| formula | space group | case | functional | remark | net magnetic moment μ [μB per atom] | measured |
|---|---|---|---|---|---|---|
| orthorhombic cadmium cobalt fluoride CdCoF<sub>4</sub> | Cmmm | spins alternating (010) planes | DFT-PBEsol | - | 0.00 | - |
| orthorhombic intermetallic Mn<sub>2</sub>PtNi | Pmmm | - | DFT-PBEsol | - | 2.16 | - |
| tetragonal strontium copper cobalt oxide Sr<sub>2</sub>CuCoO<sub>6</sub> | P4/mmm | - | DFT-PBE | - | 0.31 | - |
| VSnSe4 | P2/m | -4.5% uniaxial strain along [010] | PBE+rVV10L | - | 0.00 | - |
| rhombohedral intermetallic Ta<sub>4</sub>OsFe<sub>2</sub>Ir | R-3m | -2.4% uniaxial strain along [0001] | DFT-PBEsol | - | 0.44 | - |
| trigonal calcium manganese antimonide CaMn<sub>2</sub>Sb<sub>2</sub> | P-3m1 | at 6 GPa | DFT-PBE | - | 0.00 | - |
| TiTa2AlCo8 | P3m1 | - | DFT-PBEsol | - | 0.27 | - |
| triclinic CuH<sub>12</sub>N<sub>2</sub>O<sub>6</sub>Pb | P-1 | - | PBEsol+D3 | - | 0.05 | - |
| orthorhombic vanadium dioxide | Pnma | +1.8% shear strain between [100] and [001] | DFT-PBEsol | - | 0.33 | - |
| trigonal gadolinium oxyselenide | P-3m1 | - | PBE+U | - | 2.80 | - |
| orthorhombic chromium cobalt bromide CrCoBr<sub>4</sub> | Cmmm | at 2 GPa | DFT (r2SCAN) | - | 0.17 | - |
| tetragonal intermetallic Li<sub>4</sub>GdCu<sub>5</sub>Cd<sub>2</sub> | P4/mbm | - | PBE+U | - | 0.68 | - |
| orthorhombic iron platinum boride Fe<sub>3</sub>PtB<sub>4</sub> | Imm2 | - | DFT-PBE | - | 0.46 | - |
| Fe2Co3Au3 | P-4m2 | - | RPBE | - | 1.38 | - |
| cubic intermetallic HfFe<sub>2</sub> | Fd-3m | spins ferromagnetic | DFT (r2SCAN) | - | 1.17 | HfFe2 (Fd-3m): saturation moment per atom 1.12 μB (4.2 K, saturation magnetization) |
| monoclinic BiFeLiNbO<sub>6</sub> | Pm | on the lattice of LiScBiNbO6 | DFT-PBEsol | - | 0.48 | - |
| CuCoNi2 | F-43m | - | DFT-PBEsol | - | 0.65 | - |
| MgNiCr4O8 | F-43m | +3.6% biaxial strain in the (111) plane | rSCAN | - | 0.99 | - |
| Fe2Co3Pd3 | P4mm | - | DFT-PBE | - | 1.48 | - |
| Mn2Fe2PtNi5 | P4mm | +1% uniaxial strain along [001] | RPBE | - | 1.60 | - |
| cubic intermetallic MnCoSn<sub>2</sub> | Fm-3m | - | WC | not the ground state | 0.67 | - |
| TiLaO3 | R-3 | - | DFT-PBE | - | 0.20 | TiLaO3 (phase not stated): saturation moment per atom 0.0014 μB (4.2 K, weak ferromagnet) |
| rhombohedral CCrNbSi | R3m | at 6 GPa | DFT-PBE | - | 0.16 | - |
| rhombohedral nickel hydride Ni<sub>2</sub>H | R-3m | +0.5% uniaxial strain along [0001] | DFT (LDA) | - | 0.12 | - |
| orthorhombic intermetallic ScMnCo | Amm2 | +1% biaxial strain in the (100) plane | r2SCAN+rVV10 | - | 1.07 | - |
| CsCl-type MnPd | - | - | LDA (VWN) | not the ground state | 2.23 | - |
| orthorhombic intermetallic IrCo<sub>2</sub>Al | Immm | -1.5% uniaxial strain along [100] | DFT-PBEsol | - | 0.83 | - |
| rhombohedral CrPbSTe | R3m | - | DFT-PBE | not the ground state | 0.72 | - |
| orthorhombic titanium tantalum oxide TiTaO<sub>4</sub> | Cmmm | - | DFT (r2SCAN) | - | 0.13 | - |
| orthorhombic vanadium(III) oxide chloride | Pmmn | +2.25% biaxial strain in the (001) plane | r2SCAN+rVV10 | - | 0.67 | - |
| InCrO3 | R3c | -1% biaxial strain in the (11-20) plane | DFT-PBE | - | 0.60 | - |
| BaCrO2 | P4/mmm | -1% biaxial strain in the (001) plane | DFT-PBEsol | - | 0.00 | - |